At the DFT-PBEsol level, VNbN2 (space group P-6m2) (on the lattice of HfNbN2) shows a resistivity from phonons at 300 K (in the basal plane) of 41.02 μΩ cm, a resistivity from phonons at 300 K (along c) of 41.34 μΩ cm, an electron-phonon coupling constant λ of 0.342 and an electrons' mean free path at 300 K of 5.063 nm.
At the DFT-PBEsol level, hcp magnesium (space group P63/mmc) (at 2 GPa) shows a resistivity from phonons at 300 K (in the basal plane) of 3.591 μΩ cm, a resistivity from phonons at 300 K (along c) of 3.192 μΩ cm, an electron-phonon coupling constant λ of 0.214 and an electrons' mean free path at 300 K of 29.11 nm. As measured, Mg (P63/mmc) at ambient pressure has a resistivity of 3.78 μΩ cm (single crystal, along c, 293 K) and an electron–phonon coupling constant of 0.28 (point-contact (transport-like) lambda, free-electron model, point-contact spectroscopy). As measured, Mg (hcp, P63/mmc) at ambient pressure has a resistivity of 4.48 μΩ cm (in the basal plane, 298 K).
According to DFT-PBEsol, NbP (space group P-6m2) has a resistivity from phonons at 300 K (in the basal plane) of 32.79 μΩ cm, a resistivity from phonons at 300 K (along c) of 16.69 μΩ cm, an electron-phonon coupling constant λ of 0.126 and an electrons' mean free path at 300 K of 17.97 nm. When NbP (I41md) is measured, the resistivity is 73 μΩ cm (300 K). When NbP (non-centrosymmetric tetragonal, I41md) is measured, the resistivity is 33 μΩ cm (single crystal, 300 K, electrical transport).
According to DFT-r2SCAN, TiMoN2 (space group P-6m2) (remark: doubtful) has a resistivity from phonons at 300 K (in the basal plane) of 33.33 μΩ cm, a resistivity from phonons at 300 K (along c) of 96.03 μΩ cm, an electron-phonon coupling constant λ of 0.174 and an electrons' mean free path at 300 K of 8.210 nm.
At the DFT-PBEsol level, WTa3 (space group P4/mmm) shows a resistivity from phonons at 300 K (in the basal plane) of 9.785 μΩ cm, a resistivity from phonons at 300 K (along c) of 11.05 μΩ cm, an electron-phonon coupling constant λ of 0.651 and an electrons' mean free path at 300 K of 5.746 nm.
At the DFT-PBEsol level, AlB2-type hafnium diboride (-1.6% uniaxial strain along [0001]) shows a resistivity from phonons at 300 K (in the basal plane) of 4.308 μΩ cm, a resistivity from phonons at 300 K (along c) of 5.412 μΩ cm, an electron-phonon coupling constant λ of 0.121 and an electrons' mean free path at 300 K of 50.56 nm. In the lab, unstrained HfB2 (P6/mmm) shows a resistivity of 10 μΩ cm. In the lab, unstrained HfB2 (hexagonal, P6/mmm) shows a resistivity of 8.8 μΩ cm (298 K).
According to DFT-PBEsol, Ni2Ga3 (space group P-3m1) (+1% biaxial strain in the (0001) plane) has a resistivity from phonons at 300 K (in the basal plane) of 6.886 μΩ cm, a resistivity from phonons at 300 K (along c) of 9.932 μΩ cm, an electron-phonon coupling constant λ of 0.185 and an electrons' mean free path at 300 K of 18.31 nm.
According to DFT-PBEsol, AlRu (space group P63/mmc) has a resistivity from phonons at 300 K (in the basal plane) of 26.55 μΩ cm, a resistivity from phonons at 300 K (along c) of 2.966 μΩ cm, an electron-phonon coupling constant λ of 0.376 and an electrons' mean free path at 300 K of 9.737 nm. When AlRu (Pm-3m) is measured, the resistivity is 14.3 μΩ cm (polycrystal, 300 K, van der Pauw).
According to DFT-r2SCAN, ZrAg (space group P4/nmm) (on the lattice of TiAg) has a resistivity from phonons at 300 K (in the basal plane) of 11.95 μΩ cm and an electrons' mean free path at 300 K of 12.22 nm.
According to DFT-r2SCAN, bcc molybdenum (+0.8% biaxial strain in the (001) plane) has a resistivity from phonons at 300 K (in the basal plane) of 5.681 μΩ cm, a resistivity from phonons at 300 K (along c) of 5.615 μΩ cm, an electron-phonon coupling constant λ of 0.428 and an electrons' mean free path at 300 K of 12.83 nm. Experimentally, Mo (bcc, Im-3m) has an electron–phonon coupling constant of 0.41 (by McMillan's formula, Coulomb pseudopotential taken as 0.13). Experimentally, unstrained Mo (Im-3m) has a resistivity of 5.2 μΩ cm (293 K). Experimentally, unstrained Mo (bcc, Im-3m) has a resistivity of 5.2 μΩ cm (273 K).
According to DFT-PBEsol, AlB2-type TaB2 (space group P6/mmm) (remark: doubtful) has a resistivity from phonons at 300 K (in the basal plane) of 9.556 μΩ cm, a resistivity from phonons at 300 K (along c) of 9.463 μΩ cm and an electron-phonon coupling constant λ of 0.865. When it is measured, the resistivity is 14 μΩ cm (295 K, handbook value) and the resistivity is 33 μΩ cm (AlB2 type).
According to DFT-r2SCAN, α-Ta2C (space group P-3m1) (at 9 GPa) has a resistivity from phonons at 300 K (in the basal plane) of 13.66 μΩ cm, a resistivity from phonons at 300 K (along c) of 10.89 μΩ cm, an electron-phonon coupling constant λ of 0.187 and an electrons' mean free path at 300 K of 19.37 nm. Experimentally, Ta2C (P-3m1) at ambient pressure has a resistivity of 49 μΩ cm (293 K).
According to DFT-PBEsol, AlB2-type zirconium diboride (space group P6/mmm) has a resistivity from phonons at 300 K (in the basal plane) of 4.494 μΩ cm, a resistivity from phonons at 300 K (along c) of 5.641 μΩ cm, an electron-phonon coupling constant λ of 0.115 and an electrons' mean free path at 300 K of 50.84 nm. Experimentally, it has a resistivity of 9.2 μΩ cm (hexagonal) and a resistivity of 9 μΩ cm.
According to DFT-r2SCAN, HfWAlC (space group P-6m2) has a resistivity from phonons at 300 K (in the basal plane) of 60.81 μΩ cm, a resistivity from phonons at 300 K (along c) of 121.4 μΩ cm and an electrons' mean free path at 300 K of 2.126 nm.
According to DFT-PBEsol, WC-type molybdenum monocarbide has a resistivity from phonons at 300 K (in the basal plane) of 7.250 μΩ cm, a resistivity from phonons at 300 K (along c) of 8.526 μΩ cm, an electron-phonon coupling constant λ of 0.174 and an electrons' mean free path at 300 K of 23.27 nm. As measured, MoC (hexagonal) has a resistivity of 50 μΩ cm. As measured, MoC (phase not stated) has an electron–phonon coupling constant of 0.67.
At the DFT-PBEsol level, Nb3ZrN4 (space group P-6m2) (on the lattice of Hf3ZrN4) shows a resistivity from phonons at 300 K (in the basal plane) of 35.85 μΩ cm, a resistivity from phonons at 300 K (along c) of 171.6 μΩ cm, an electron-phonon coupling constant λ of 0.471 and an electrons' mean free path at 300 K of 4.620 nm.
At the DFT-PBEsol level, PtCuAl3 (space group P3m1) (on the lattice of CoCuAl3) shows a resistivity from phonons at 300 K (in the basal plane) of 6.190 μΩ cm, a resistivity from phonons at 300 K (along c) of 8.149 μΩ cm, an electron-phonon coupling constant λ of 0.187 and an electrons' mean free path at 300 K of 23.37 nm.
At the DFT-PBEsol level, HfZrC2 (space group P4/mmm) shows a resistivity from phonons at 300 K (in the basal plane) of 15.87 μΩ cm, a resistivity from phonons at 300 K (along c) of 15.66 μΩ cm, an electron-phonon coupling constant λ of 0.174 and an electrons' mean free path at 300 K of 22.26 nm.
According to DFT-PBEsol, TiAl3-type NbGa3 (+0.75% biaxial strain in the (001) plane) has a resistivity from phonons at 300 K (in the basal plane) of 24.73 μΩ cm, a resistivity from phonons at 300 K (along c) of 24.65 μΩ cm, an electron-phonon coupling constant λ of 0.120 and an electrons' mean free path at 300 K of 24.13 nm.
According to DFT-PBEsol, Ti2ZrC3 (space group P-3m1) has a resistivity from phonons at 300 K (in the basal plane) of 15.46 μΩ cm, a resistivity from phonons at 300 K (along c) of 13.58 μΩ cm, an electron-phonon coupling constant λ of 0.198 and an electrons' mean free path at 300 K of 19.85 nm.
According to DFT-PBEsol, vanadium aluminum carbide MAX phase (space group P63/mmc) (at 12 GPa) has a resistivity from phonons at 300 K (in the basal plane) of 10.18 μΩ cm, a resistivity from phonons at 300 K (along c) of 50.08 μΩ cm, an electron-phonon coupling constant λ of 0.272 and an electrons' mean free path at 300 K of 9.001 nm. When V2AlC (P63/mmc) at ambient pressure is measured, the resistivity is 80 μΩ cm (polycrystal, 295 K, four-probe) and the resistivity is 25 μΩ cm (300 K).
At the DFT-PBEsol level, TiTaC2 (space group R-3m) shows a resistivity from phonons at 300 K (in the basal plane) of 14.18 μΩ cm, a resistivity from phonons at 300 K (along c) of 13.69 μΩ cm, an electron-phonon coupling constant λ of 0.488 and an electrons' mean free path at 300 K of 7.073 nm.
At the DFT-PBEsol level, Li5Sn2 (space group R-3m) shows a resistivity from phonons at 300 K (in the basal plane) of 16.02 μΩ cm, a resistivity from phonons at 300 K (along c) of 17.04 μΩ cm, an electron-phonon coupling constant λ of 0.266 and an electrons' mean free path at 300 K of 14.95 nm.
At the DFT-PBEsol level, HfTiN2 (space group P4/nmm) (2 + 2 superlattice) shows a resistivity from phonons at 300 K (in the basal plane) of 23.93 μΩ cm, a resistivity from phonons at 300 K (along c) of 29.09 μΩ cm, an electron-phonon coupling constant λ of 1.018 and an electrons' mean free path at 300 K of 3.393 nm.
At the DFT-PBEsol level, anti-NiAs-type niobium nitride shows a resistivity from phonons at 300 K (in the basal plane) of 15.83 μΩ cm, a resistivity from phonons at 300 K (along c) of 12.93 μΩ cm, an electron-phonon coupling constant λ of 0.187 and an electrons' mean free path at 300 K of 15.46 nm. In experiments on NbN (cubic, Fm-3m), the resistivity is 58 μΩ cm. In experiments on NbN (phase not stated), the resistivity is 60 μΩ cm (300 K, nitrided powder) and the electron–phonon coupling constant is 0.95 (femtosecond pump-probe reflectivity).
According to DFT-PBEsol, Ti2InC MAX phase has a resistivity from phonons at 300 K (in the basal plane) of 8.606 μΩ cm, a resistivity from phonons at 300 K (along c) of 40.08 μΩ cm, an electron-phonon coupling constant λ of 0.128 and an electrons' mean free path at 300 K of 18.66 nm. Experimentally, it has a resistivity of 20 μΩ cm (polycrystal, 295 K).
According to DFT-PBEsol, Cu3Sn (space group P63/mmc) has a resistivity from phonons at 300 K (in the basal plane) of 7.218 μΩ cm, a resistivity from phonons at 300 K (along c) of 6.075 μΩ cm, an electron-phonon coupling constant λ of 0.288 and an electrons' mean free path at 300 K of 15.00 nm. In the lab, Cu3Sn (Cmcm) shows a resistivity of 8.93 μΩ cm (polycrystal, 295 K, van der Pauw). In the lab, Cu3Sn (phase not stated) shows a resistivity of 8.93 μΩ cm (298 K).
According to DFT-r2SCAN, indium (space group I4/mmm) has a resistivity from phonons at 300 K (in the basal plane) of 10.07 μΩ cm, a resistivity from phonons at 300 K (along c) of 10.69 μΩ cm, an electron-phonon coupling constant λ of 1.233 and an electrons' mean free path at 300 K of 7.292 nm. When In (I4/mmm) is measured, the resistivity is 8.33 μΩ cm (in the basal plane, 298 K), the resistivity is 8 μΩ cm (tetragonal, single crystal, along c, 298 K) and the electron–phonon coupling constant is 0.834 (fct, tunnelling spectroscopy).
According to DFT-PBEsol, NbAl (space group I41/amd) has a resistivity from phonons at 300 K (in the basal plane) of 35.11 μΩ cm, a resistivity from phonons at 300 K (along c) of 14.70 μΩ cm, an electron-phonon coupling constant λ of 0.379 and an electrons' mean free path at 300 K of 5.874 nm.
At the DFT-PBEsol level, NbMo (space group P4/mmm) (3 + 3 superlattice) shows a resistivity from phonons at 300 K (in the basal plane) of 5.572 μΩ cm, a resistivity from phonons at 300 K (along c) of 7.126 μΩ cm, an electron-phonon coupling constant λ of 0.330 and an electrons' mean free path at 300 K of 13.02 nm.
At the DFT-PBEsol level, rock-salt scandium monosulfide (space group Fm-3m) (+1% biaxial strain in the (111) plane) shows a resistivity from phonons at 300 K (in the basal plane) of 30.62 μΩ cm, a resistivity from phonons at 300 K (along c) of 29.93 μΩ cm, an electron-phonon coupling constant λ of 0.826 and an electrons' mean free path at 300 K of 2.931 nm. In the lab, unstrained ScS (Fm-3m) shows a resistivity of 20 μΩ cm (300 K). In the lab, unstrained ScS (rocksalt, Fm-3m) shows an electron–phonon coupling constant of 0.61 (ceramic, by McMillan's formula, specific heat with McMillan formula).
According to DFT-PBEsol, NiAs-type PtSn (space group P63/mmc) has a resistivity from phonons at 300 K (in the basal plane) of 6.136 μΩ cm, a resistivity from phonons at 300 K (along c) of 14.18 μΩ cm, an electron-phonon coupling constant λ of 0.346 and an electrons' mean free path at 300 K of 14.22 nm.